| crystal | symmetry | system | theory | remark | maximum zone-center phonon frequency (no LO-TO splitting) [cm⁻¹] | expt. |
|---|---|---|---|---|---|---|
| TaNbMoAu | #216 | - | DFT (PBEsol) | without LO-TO splitting | 204 | - |
| Lu4S4TeSe | #12 | - | DFT (PBEsol) | without LO-TO splitting | 330 | - |
| Ga6AlAsSb6 | #44 | - | PET-OMAD-S (machine-learned potential) | without LO-TO splitting | 319 | - |
| orthorhombic perovskite lanthanum gallate | - | +3.6% shear deformation between [100] and [010] | DFT (PBEsol) | without LO-TO splitting | 687 | - |
| CsAsSTe | R3m | - | DFT (PBEsol) | without LO-TO splitting | 235 | - |
| ZrTa3Al2C2 | #156 | - | DFT (PBEsol) | without LO-TO splitting | 669 | - |
| Rb2K2BeAsP | #160 | under uniaxial strain of -3% in the [11-20] direction | r²SCAN+D4 | without LO-TO splitting | 844 | - |
| Mg2HfZr3In6 | I4mm | at 3 GPa | PET-OMAD-S (machine-learned potential) | without LO-TO splitting | 266 | - |
| Al2B3P4N | R3m | - | DFT (r2SCAN) | without LO-TO splitting | 967 | - |
| Ba3O2S | P-3m1 | - | DFT (r2SCAN) | without LO-TO splitting | 355 | - |
| β-tungsten trioxide | #60 | under uniaxial strain of -0.5% in the [100] direction | hybrid DFT (HSE06) | without LO-TO splitting | 1111 | - |
| ScNbRu4 | #216 | - | DFT (PBEsol) | without LO-TO splitting | 308 | - |
| Pd2HgCu3 | P4/mmm | - | PET-OMAD-S (machine-learned potential) | without LO-TO splitting | 209 | - |
| ruthenium monosilicide | #62 | - | PET-OMAD-S (machine-learned potential) | without LO-TO splitting | 440 | - |
| CaCdO2 | R-3m | - | DFT (r2SCAN) | without LO-TO splitting | 468 | - |
| AgCuAl4 | #124 | - | hybrid DFT (HSE06) | without LO-TO splitting | 299 | - |
| CsCl-type MnPd | - | +2.4% isotropic strain within the (001) plane | MACE-MPA-0 (machine-learned potential) | not the ground state; without LO-TO splitting | 182 | - |
| Sc2SSe2 | Immm | - | DFT (LDA) | without LO-TO splitting | 304 | - |
| Nb3Pd2 | I4/mmm | +3% biaxial strain in the (001) plane | DFT (PBEsol) | without LO-TO splitting | 231 | - |
| Ga2PN | #123 | -1.2% isotropic strain within the (001) plane | DFT (r2SCAN) | without LO-TO splitting | 377 | - |
| cubic boron arsenide | - | - | PET-OMat-S (machine-learned potential) | without LO-TO splitting | 686 | highest zone-centre phonon = 698 cm⁻¹ (zinc blende, single crystal, 294 K, Raman spectroscopy) |
| InAl2PAs2 | #156 | - | DFT (PBEsol) | without LO-TO splitting | 413 | - |
| BaLa2Co | R3m | - | DFT (PBEsol) | without LO-TO splitting | 151 | - |
| HfIrCu | #63 | -1.6% isotropic strain within the (010) plane | hybrid DFT (HSE06) | without LO-TO splitting | 249 | - |
| Na2HfI6 | #148 | - | r²SCAN+D3(BJ) | without LO-TO splitting | 168 | - |
| CaBiO3 | #146 | 15 GPa | DFT (r2SCAN) | without LO-TO splitting | 680 | - |
| KNa4CuO2Se | P4/mmm | - | N12 | without LO-TO splitting | 640 | - |
| LaZrCo2Si2 | P-3m1 | -2% biaxial strain in the (0001) plane | DFT (r2SCAN) | without LO-TO splitting | 345 | - |
| CaScAs | #129 | - | DFT (PBEsol) | without LO-TO splitting | 267 | - |
| PbZn3Te4 | #215 | - | DFT (r2SCAN) | without LO-TO splitting | 156 | - |
| Sr2Al2O5 | #12 | - | hybrid DFT (HSE06) | without LO-TO splitting | 755 | - |
| AcHgO6I | #149 | +3% isotropic strain within the (10-10) plane | DFT (PBEsol) | without LO-TO splitting | 672 | - |